CTa<sub>2</sub>Te<sub>2</sub> in P-3c1 by rev-vdW-DF2 -> formation energy per atom -0.49 eV atom⁻¹
ScMg2 in P-3m1, (0001) surface by r²SCAN -> surface energy γ 0.76 J/m2
Hf<sub>4</sub>ScTe<sub>4</sub> in I4/m by PBEsol -> incompressibility 81 GPa
wurtzite CdTe in P63mc, Sb on Te's site by the study of a defect (r2SCAN, against HSE06's band edges, with one trapped carrier's self-interaction removed) -> ΔH<sub>f</sub> of the defect at E<sub>F</sub> = E<sub>VBM</sub> + E<sub>g</sub>/2 in its most favorable growth limit 0.61 eV
Al<sub>5</sub>Ga<sub>3</sub>O<sub>16</sub>Zn<sub>4</sub> in P1, interstitial gold by r2SCAN, against HSE06's band edges -> deepest defect level measured from the nearest band edge 0.10 eV
Cd<sub>7</sub>Te<sub>10</sub>Tl<sub>2</sub> in C2, (201) facet by r2SCAN+rVV10 -> surface energy γ 0.39 J/m2
As<sub>2</sub>S<sub>9</sub> in C222<sub>1</sub>, (001) facet by r2SCAN+rVV10 (remark: perhaps lowered by a distortion) -> surface energy γ 0.25 J/m2
NaDyCu6O8 in Pm-3 by r2SCAN+U -> incompressibility 164 GPa
C<sub>2</sub>CaO<sub>6</sub>Zn in P-4n2 by PBEsol ΔSCF, scaled to measurement -> estimated energy of the first Ce³⁺ 4f–5d absorption band 3.28 eV
Mg3Be4CdH16 in P-4 by HSE06 -> calculated band gap in the presence of spin-orbit coupling 5.03 eV
inverse Heusler Fe2CoSi in F-43m by r²SCAN -> magnetic moment per atom 1.31 Bohr magnetons per atom; vs experiment: saturation moment per atom 1.3 μB (polycrystal, 1.8 K, SQUID magnetometry)
TaCoSi in F-43m, (110) surface, no spin by r²SCAN -> surface energy γ 3.05 J/m2
Al<sub>6</sub>F<sub>27</sub>RbSi<sub>2</sub> in C2 by r²SCAN -> magnetic moment per atom 0.00 Bohr magnetons per atom
Ba8Ru7O24 in P-3m1 by r²SCAN -> FM stabilisation energy against the most favourable competing order -97 meV per magnetic atom
NiS<sub>5</sub>Sc<sub>6</sub> in C2/m, (10-1) facet by r²SCAN (remark: on (10−1), next to Ni and Sc) -> r2SCAN dissociative adsorption energy of NH<sub>3</sub> (adjacent fragments) -2.09 eV
GaIn<sub>4</sub>Mg<sub>10</sub>Na<sub>5</sub>Te<sub>20</sub> in Pmn2<sub>1</sub>, (010) facet by r2SCAN+rVV10 -> ionization energy 5.47 eV
Ba<sub>6</sub>O<sub>25</sub>Sr<sub>4</sub>V<sub>6</sub> in P3 by r²SCAN -> magnetic moment per atom 0.00 Bohr magnetons per atom
BeO<sub>32</sub>Sr<sub>15</sub> in Cm by r2SCAN0 -> volume 13.9 Å3/atom
HfSe<sub>4</sub>Sn in Pmc2<sub>1</sub> by r2SCAN+rVV10 -> interlayer slip barrier per unit area 1.53 meV/Å^2, barrier height for layer gliding (at the higher-barrier gap where there are two) 1.53 meV/Å^2
MoIr in Pmma by r²SCAN -> shear modulus μ 185 GPa, E 469 GPa
B<sub>2</sub>Co<sub>5</sub>Si in I4/mcm by r²SCAN -> shear modulus μ 103 GPa, E 271 GPa
Cl<sub>2</sub>CsTbTe in P4/mbm by HSE06 (remark: 4f levels left out) -> calculated energy band gap 2.37 eV
AsGa<sub>3</sub>InSb<sub>3</sub> in R3m by r2SCAN+rVV10 -> incompressibility 57 GPa
neodymium indate in Pnma by r²SCAN -> static dielectric constant κ 20.8
Ag<sub>2</sub>BaO<sub>4</sub>Si in I222, (010) facet, sites: 1 by the study of adsorption in the RPA (on RPBE's orbitals and r2SCAN's structures) -> RPA adsorption energy of CO -0.23 eV
HfMn<sub>2</sub> in R-3m by r²SCAN -> magnetic moment per atom 0.72 Bohr magnetons per atom
BaVO3Br in Pnma by r2SCAN0 -> volume 23.6 Å3/atom
Fe<sub>16</sub>Hf<sub>3</sub>Sc<sub>4</sub>Zr in Cmm2 by r²SCAN -> average energy of a set of vacancies 3.20 eV
thorium molybdate in I4/m by r²SCAN -> crystallographic density D<sub>x</sub> 4.36 g/cm³, cohesive energy (E<sub>coh</sub>) 6.32 eV atom⁻¹; vs experiment: ThMo2O8 (β (orthorhombic, low-temperature), Pbca): density 5.01 g/cm³
Li<sub>5</sub>O<sub>30</sub>V<sub>12</sub> in P2/m by r²SCAN (remark: the magnetic order is undecided) -> largest atomic magnetic moment 0.52 μB, saturation magnetization 0.09 T, modulus of the electron spin polarization P(E<sub>F</sub>) 82 %, FM stabilisation energy against the most favourable competing order 0.0 meV per magnetic atom
Bi<sub>3</sub>InSe<sub>6</sub> in R3m by HSE06+D3 -> calculated energy band gap 0.77 eV; vs experiment: Bi1.5In0.5Se3 (alloy, R-3m): band gap 0.6 eV (film, optical)
N<sub>4</sub>RaSi<sub>2</sub>Sr in P2<sub>1</sub>/c by r2SCAN+rVV10 -> shear modulus μ 27 GPa, E 74 GPa